| Crystal | Symmetry | Case | Theory | Remark | Result | measured |
|---|---|---|---|---|---|---|
| B4As3Sb | Cm | -3% biaxial strain parallel to (001) | PET-MAD-S 1.6 (machine-learned potential) | - | energy relative to the unstrained cell 25.14 meV/atom; mean in-plane stress, positive in tension -9.638 GPa | - |
| Mn2FeNi | P4/mmm | -1.5% biaxial strain in the (100) plane | MACE-MPA-0 (machine-learned potential) | - | volume 12 Å³/atom | - |
| ordered GaP0.25As0.5Sb0.25 | Pmm2 | - | DFT-PBEsol | - | transverse speed of sound in a polycrystal 2.837 km/s; elastic Debye temperature 328.0 K | - |
| Na2Cd3Te4 | P-43m | - | DFT-PBEsol | - | electron effective mass 0.10 m_e | - |
| Y2ScNbO7 | Cm | -2.4% biaxial strain parallel to (010) | DFT-PBE | - | lattice constant a 6.665 Å; lattice constant b 9.883 Å; lattice constant c 5.366 Å; density 4.088 g/cm³; mean distance to the nearest neighbour 1.974 Å; shortest distance from O to its first shell of neighbours 1.816 Å | - |
| WTi3O8 | P2/m | under +0.75% shear between [010] and [001] | DFT-PBEsol | - | energy relative to the unstrained cell 0.207 meV/atom; shear stress 0.828 GPa | - |
| ZrS2 | - | sheet | DFT (LDA) | - | calculated band gap 1.1 eV | - |
| ordered Ge0.5Si0.5O2 | Cmmm | - | DFT-PBEsol | - | bulk modulus 262 GPa | - |
| orthorhombic perovskite BaPbO3 | - | - | DFT-PBE | - | volume 17 Å³/atom | volume = 15.44 Å³/atom (diffraction) |
| In2Ag3Bi2 | C2/m | - | PET-OMat-S (machine-learned potential) | - | shear modulus (Hill average) 9.20 GPa; Young's modulus (Hill average) 26.02 GPa; Poisson's ratio (Hill average) 0.414; longitudinal speed of sound in a polycrystal 2.599 km/s; transverse speed of sound in a polycrystal 0.995 km/s; elastic Debye temperature 115.2 K | - |
| ordered Ba2ZnAs0.5P0.5Bi | Cm | - | PET-OMat-S+D3(BJ) (machine-learned potential) | - | volume 33 Å³/atom | - |
| TiSiO4 | Cmmm | - | mBJ | - | calculated band gap 2.3 eV | - |
| Cd2HgSSe2 | I-4m2 | - | PBE0 | - | calculated smallest direct gap 1.576 eV | - |
| Fe2PBr | R-3m | at a pressure of 3 GPa | DFT-PBEsol | - | magnetic moment 0.5 μB/atom | - |
| Li3Ag | Fm-3m | - | revTPSS | - | density of states within about 0.2 eV of the Fermi level 0.383 states/eV per atom; mean Fermi velocity 7.435 10⁵ m/s | - |
| ordered Al1.5Ga0.5BN3 | P1 | - | DFT-PBEsol | - | hole mass (harmonic mean over directions) 0.654 m_e | - |
| ordered Ba0.5Ca0.5WO4 | I-4 | - | DFT (LDA) | doubtful | hole mass (harmonic mean over directions) 2.362 m_e | - |
| ZnAl | Pm-3m | constrained to the ZnRh lattice | WC | - | density of states within about 0.2 eV of the Fermi level 0.307 states/eV per atom; mean Fermi velocity 16.26 10⁵ m/s | - |
| Hf3TaTi2N6 | C2/m | - | DFT-r2SCAN | - | formation energy -1.8 eV/atom | - |
| murashkoite (FeP) | - | +4.5% biaxial strain parallel to (001) | DFT-r2SCAN | - | volume 12 Å³/atom | unstrained FeP (Pnma): volume = 11.80 Å³/atom (diffraction) |
| TiW | Cmmm | +0.8% biaxial strain parallel to (010) | DFT-PBE | - | density of states within about 0.2 eV of the Fermi level 1.429 states/eV per atom; mean Fermi velocity 3.900 10⁵ m/s; energy relative to the unstrained cell 1.627 meV/atom; mean in-plane stress, positive in tension 2.351 GPa | - |
| MnVP2 | Pmn21 | - | DFT-PBEsol | - | longest distance from V to its first shell of neighbours 2.381 Å | - |
| wurtzite MgTe | P6_3mc | +3% biaxial strain parallel to (10-10) | GW (G0W0 from PBE) | - | calculated smallest direct gap 3.352 eV | unstrained MgTe (β, wurtzite, P63mc): band gap = 3.49 eV (direct) |
| TiRu3O8 | C2/m | uniaxial strain ε = -2% along [001] | DFT-PBE | - | density of states within about 0.4 eV of the Fermi level 0.715 states/eV per atom | - |
| As2AlN3 | R3 | - | DFT-PBEsol | - | density 4.625 g/cm³; mean distance to the nearest neighbour 1.902 Å; lattice constant a 6.185 Å; lattice constant c 14.23 Å; mean distance from the As site to its 4 nearest neighbours 2.160 Å | - |
| YPt2Sb2 | I4/mmm | - | PET-OMat-S (machine-learned potential) | - | lowest optical phonon at the zone centre (negative if imaginary) -77.03 cm⁻¹ | - |
| ordered Ga0.8Al0.2As | Cm | - | DFT-PBE | - | volume 24 Å³/atom | - |
| CuZnAs | F-43m | +2% biaxial strain parallel to (001) | DFT-PBE | - | density of states within about 0.2 eV of the Fermi level 0.120 states/eV per atom; energy relative to the unstrained cell 2.704 meV/atom; mean in-plane stress, positive in tension 1.093 GPa | - |
| PdFe | P4/mmm | on the lattice of NiFe | RPBE | - | magnetic moment 1.6 μB/atom | unstrained Fe0.5Pd0.5 (alloy, Fm-3m): saturation moment per atom = 1.604 μB |
| pyrite-type RuTe2 | - | - | DFT-r2SCAN | - | volume 22 Å³/atom | volume = 21.75 Å³/atom (diffraction) |
| AlB2N2P | Cm | +1% biaxial strain parallel to (001) | r2SCAN+D3(BJ) | - | energy relative to the unstrained cell 1.465 meV/atom; mean in-plane stress, positive in tension 2.189 GPa | - |
| PbSiP2 | P3m1 | - | DFT-PBEsol | - | volume 26 Å³/atom | - |